compound; space group; system; method; remark; result; measured
ordered Mg0.25Cd0.75S; P3m1; -1.5% [0001] uniaxial strain; PBEsol; -; volume 24.0 Å³ per atom; -
Pt2Nb; I4/mmm; -; rMS-RPBEl; -; "density of states within about 0.2 eV of the Fermi level 0.451 states/eV per atom; mean Fermi velocity 4.832 10⁵ m/s"; -
Zr3MoRu2Si3; Amm2; -; PBEsol; -; "density of states within about 0.2 eV of the Fermi level 0.351 states/eV per atom; shear modulus (Hill average) 110.9 GPa; Young's modulus (Hill average) 281.0 GPa; Poisson's ratio (Hill average) 0.267; longitudinal speed of sound in a polycrystal 6.744 km/s; transverse speed of sound in a polycrystal 3.803 km/s"; -
Rh9Ta2Zr; P-3m1; -; LDA; doubtful: it includes the strain energy of another functional's geometry; energy of formation -0.65 eV per atom; -
ordered Mg0.8Zn0.2O; R-3m; -; PBEsol; -; calculated band gap 3.38 eV; -
V5Pt3; P-4m2; -; HSE06; without LO-TO splitting; top optical phonon 326 cm⁻¹; -
Zn2AuTi; P4/mmm; -; HSE06; -; energy of formation -0.20 eV per atom; -
NiCu2In; P4/mmm; -; r2SCAN-L; -; "density of states within about 0.2 eV of the Fermi level 0.479 states/eV per atom; mean Fermi velocity 6.054 10⁵ m/s"; -
WHf2Zr; P4/mmm; -; PET-OMat-S (machine-learned potential); -; bulk modulus 101 GPa; -
ordered Hf0.75Zr0.25O2; P2/m; -; SevenNet-0+D3(BJ) (machine-learned potential); -; volume 12.7 Å³ per atom; -
YSeO3F; P21/m; -; r2SCAN; -; "lowest optical phonon at the zone centre (negative if imaginary) 49.32 cm⁻¹; mean electronic relative permittivity 2.814; long-wavelength refractive index (mean over directions) 1.677"; -
NiCuAl; Amm2; on the lattice of NiCuGa; r2SCAN; -; "mean distance to the nearest neighbour 2.407 Å; mean distance from the Al site to its first shell of neighbours 2.491 Å"; -
Ga5InAs6; R3; -; HSE06; -; calculated smallest direct gap 1.095 eV; -
Fe3N2; I4/mmm; -; LDA (VWN); not the ground state; net moment 0.00 μB per atom; -
AuCo3FeTi; R3m; -; PBEsol; doubtful; "density of states within about 0.4 eV of the Fermi level 1.032 states/eV per atom; spin polarisation near the Fermi level -49.14 %; shear modulus (Hill average) 92.76 GPa; Young's modulus (Hill average) 240.0 GPa; highest zone-centre vibration of the computed cell 369.9 cm⁻¹; largest spin moment on one atom 2.277 μB"; -
MgZnSSe; R3m; at 0.5 GPa; r2SCAN; -; "lattice constant a 3.991 Å; lattice constant c 39.27 Å; density 3.691 g/cm³; mean distance to the nearest neighbour 2.411 Å; shortest distance from Zn to its first shell of neighbours 2.331 Å; longest distance from Zn to its first shell of neighbours 2.451 Å"; -
Hf2GaZn3; R-3m; -; PBEsol; -; bulk modulus 128 GPa; -
AlCu4Sc; F-43m; -; PET-MAD-S 1.6 (machine-learned potential); -; energy of formation -0.31 eV per atom; -
zincblende indium mononitride; -; +0.8% equibiaxial strain in (001); r2SCAN; -; "density 6.795 g/cm³; mean distance to the nearest neighbour 2.171 Å; shortest distance from N to its first shell of neighbours 2.171 Å; longest distance from N to its first shell of neighbours 2.171 Å; strain normal to the (001) plane -1.100 %"; unstrained InN (cubic, F-43m): density 6.97 g/cm³ (X-ray)
BeZn4Se2Te3; Cm; -; r2SCAN; without LO-TO splitting; top optical phonon 470 cm⁻¹; -
CsSnSb; R3m; -; r2SCAN; -; volume 42.1 Å³ per atom; -
GaZn2AuSr; Imm2; -; PBEsol; -; energy of formation -0.42 eV per atom; -
InAlHgSe4; I-4; -; r2SCAN; -; calculated band gap 1.42 eV; -
cuprite (red copper oxide); -; pressure: 8 GPa; r2SCAN; -; volume 12.1 Å³ per atom; Cu2O (Pn-3m) at ambient pressure: volume 12.97 Å³/atom (diffraction)